Simulation summary

Task: estimate the GW (G₀W₀@HSE06) result for Tl2CuAsO4 (P21).
Answer: calculated largest gap near E_F 3.468 eV and calculated electronic gap between occupied and empty levels 3.468 eV

Task: estimate the DFT-PBEsol result for Al substituting for Sc (site 2 of 2) in ScInN2 (P3m1) (1 in 8).
Answer: calculated largest gap near E_F 1.131 eV and calculated electronic gap between occupied and empty levels 1.131 eV

Q: What does DFT-PBEsol give for substitutional silicon on the phosphorus site (site 2 of 2) in monoclinic ordered ZnSnP1.5As0.5 (C2) (8.33% Si)?
A: The calculated largest gap near E_F is 0.395 eV and the calculated electronic gap between occupied and empty levels is 0.000 eV.

Task: estimate the DFT-HSE06 result for C substituting for N (site 6 of 7) in In4Ga3N7 (Cm) (1 in 21).
Answer: calculated largest gap near E_F 0.643 eV and calculated electronic gap between occupied and empty levels 0.000 eV

Task: estimate the Hartree-Fock result for Sn substituting for Fe (site 2 of 2) in angelellite (Fe4As2O11) (P-1) (1 in 8) (remark: not the ground state; doubtful: the run may have ended in a false, metastable or unconverged electronic or spin state).
Answer: calculated largest gap near E_F 10.69 eV and calculated electronic gap between occupied and empty levels 10.69 eV

Task: estimate the evGW@r2SCAN result for monoclinic CsCaMnCl6 (C2) (remark: doubtful).
Answer: calculated largest gap near E_F 4.468 eV

Measurements on undoped BaTiO3 (P4mm) find a band gap of 3.25 eV.
Task: estimate the r2SCANh result for Na substituting for Ba (site 2 of 2) in BaTiO3 (C2221) (1 in 6) (remark: doubtful).
Answer: calculated largest gap near E_F 1.579 eV

Task: estimate the DFT-HSE06 result for substitutional germanium on the aluminum site (site 1 of 3) in tetragonal ordered Ga0.25Al0.75Sb (I-42m) (1 in 12).
Answer: calculated largest gap near E_F 0.729 eV and calculated electronic gap between occupied and empty levels 0.000 eV

In the lab, undoped GaTaO4 (P2/c) shows a band gap of 4.61 eV (powder, diffuse reflectance).
Q: What does DD-r2SCANH give for substitutional fluorine on the oxygen site (next to 1 Ga and 2 Ta) in orthorhombic GaTaO4 (Cmmm) (1 in 16)?
A: The calculated largest gap near E_F is 2.650 eV, the calculated electronic gap between occupied and empty levels is 1.792 eV, the total magnetization of the cell is 1 Bohr magnetons and the max. atomic spin moment m_s is 0.216 Bohr magnetons.

Q: What does DFT-HSE06 give for substitutional gadolinium on the molybdenum site in tetragonal SrMoO4 (1 in 4)?
A: The calculated largest gap near E_F is 2.108 eV, the calculated electronic gap between occupied and empty levels is 0.624 eV, the total magnetization of the cell is 4 Bohr magnetons and the max. atomic spin moment m_s is 6.765 Bohr magnetons.

Task: estimate the AM05 result for substitutional lead on the indium site (site 2 of 2) in rhombohedral TlInBr3 (R3) (1 in 6) (remark: doubtful: the moment doesn't fit the electron count, so bands are partly filled on this k-mesh).
Answer: calculated largest gap near E_F 0.500 eV and calculated electronic gap between occupied and empty levels 0.000 eV

In experiments on SiO2 (amorphous, fused silica), the band gap is 9.0 eV (298 K).
Task: estimate the DFT-HSE06 result for β-cristobalite SiO2 (I-42d).
Answer: calculated largest gap near E_F 7.595 eV and calculated electronic gap between occupied and empty levels 7.595 eV

Q: What does DFT-HSE06 give for monoclinic CsHf2Br9 (P2/c)?
A: The calculated largest gap near E_F is 4.314 eV and the calculated electronic gap between occupied and empty levels is 4.314 eV.

Task: estimate the HISS result for substitutional titanium on the silicon site in β-MoSi2 (1 in 18).
Answer: calculated largest gap near E_F 0.356 eV and calculated electronic gap between occupied and empty levels 0.356 eV

Task: estimate the HLE17 result for tetragonal CdZn2Se3 (I-4m2).
Answer: calculated largest gap near E_F 1.835 eV and calculated electronic gap between occupied and empty levels 1.835 eV

Q: What does DD-r2SCANH give for layered hexagonal MgMoN2?
A: The calculated largest gap near E_F is 1.212 eV and the calculated electronic gap between occupied and empty levels is 1.212 eV.

Experiment gives undoped SiC (4H, P63mc) a band gap of 3.26 eV (below 5 K).
Q: What does N12 give for a neutral Co interstitial in 4H-SiC (P63mc) (72-atom cell)?
A: The calculated largest gap near E_F is 0.999 eV and the calculated electronic gap between occupied and empty levels is 0.000 eV.

Task: estimate the DFT-PBEsol result for triclinic ordered Mg0.5Hg0.5Se (P1).
Answer: calculated largest gap near E_F 0.838 eV and calculated electronic gap between occupied and empty levels 0.838 eV

Task: estimate the DFT-HSE06 result for In substituting for V in Y2VO5 (C2/c) (1 in 4).
Answer: calculated largest gap near E_F 2.343 eV, calculated electronic gap between occupied and empty levels 2.343 eV, total magnetization of the cell 2 Bohr magnetons and max. atomic spin moment m_s 0.772 Bohr magnetons

Task: estimate the DFT-r2SCAN result for substitutional silicon on the indium site (site 1 of 5) in monoclinic In5GaP5As (Cm) (1 in 15).
Answer: calculated largest gap near E_F 0.953 eV and calculated electronic gap between occupied and empty levels 0.000 eV

In the lab, BAs (F-43m) shows a band gap of 1.82 eV (cubic (zinc blende), single crystal, 300 K, UV-visible absorption).
Q: What does PBEsol0 give for cubic BAs (F-43m)?
A: The calculated largest gap near E_F is 2.470 eV and the calculated electronic gap between occupied and empty levels is 2.470 eV.

Task: estimate the DFT-HSE06 result for substitutional selenium on the magnesium site in cubic Mg2C (Fm-3m) (2.5% Se).
Answer: calculated largest gap near E_F 1.196 eV and calculated electronic gap between occupied and empty levels 1.196 eV

Task: estimate the ωB97X result for neutral antisite sulfur on the selenium sublattice (site 5 of 5) in monoclinic ordered ZnS0.125Se0.875 (Cm) (32-atom cell).
Answer: calculated largest gap near E_F 6.821 eV and calculated electronic gap between occupied and empty levels 6.821 eV

Q: What does DFT-HSE06 give for triclinic Ba2GaAsO (P-1)?
A: The calculated largest gap near E_F is 0.382 eV and the calculated electronic gap between occupied and empty levels is 0.382 eV.

Q: What does DFT-HSE06 give for substitutional sodium on the cadmium site in stannite-type Cu2CdSnTe4 (1 in 4)?
A: The calculated largest gap near E_F is 0.813 eV and the calculated electronic gap between occupied and empty levels is 0.000 eV.

Task: estimate the B3LYP result for a neutral neon interstitial in tetragonal Na2TlNbO4 (I-42m) (32-atom cell).
Answer: calculated largest gap near E_F 4.875 eV and calculated electronic gap between occupied and empty levels 4.875 eV

Task: estimate the DD-PBE0 result for substitutional phosphorus on the arsenic site (site 1 of 2) in monoclinic ordered AlAs0.4Sb0.6 (Cm) (1 in 6).
Answer: calculated largest gap near E_F 1.496 eV and calculated electronic gap between occupied and empty levels 1.496 eV

Q: What does DFT-HSE06 give for substitutional gold on the cadmium site (site 1 of 3) in monoclinic ordered Cd0.375Zn0.625Se0.5Te0.5 (Cm) (1 in 9) (remark: doubtful: the run may have ended in a false, metastable or unconverged electronic or spin state)?
A: The calculated largest gap near E_F is 0.580 eV, the calculated electronic gap between occupied and empty levels is 0.000 eV, the total magnetization of the cell is 0.000 Bohr magnetons and the max. atomic spin moment m_s is 0.000 Bohr magnetons.

Q: What does DFT-PBEsol give for a neutral I interstitial in TlMnAsI6 (P312) (27-atom cell)?
A: The calculated largest gap near E_F is 0.442 eV and the calculated electronic gap between occupied and empty levels is 0.322 eV.

Q: What does DFT-HSE06 give for substitutional cerium on the lanthanum site (site 2 of 2) in rhombohedral NaLa2NbO6 (R3) (1 in 6) (remark: doubtful)?
A: The calculated largest gap near E_F is 3.407 eV.

Task: estimate the DD-RSH-CAM result for a neutral Se interstitial in Sr3SeF3 (R-3) (28-atom cell).
Answer: calculated largest gap near E_F 2.261 eV and calculated electronic gap between occupied and empty levels 1.923 eV

Q: What does DFT-HSE06 give for a neutral missing oxygen atom (site 5 of 5) in orthorhombic TaVO5 (Pmc21) (28-atom cell) (remark: doubtful)?
A: The calculated largest gap near E_F is 1.314 eV.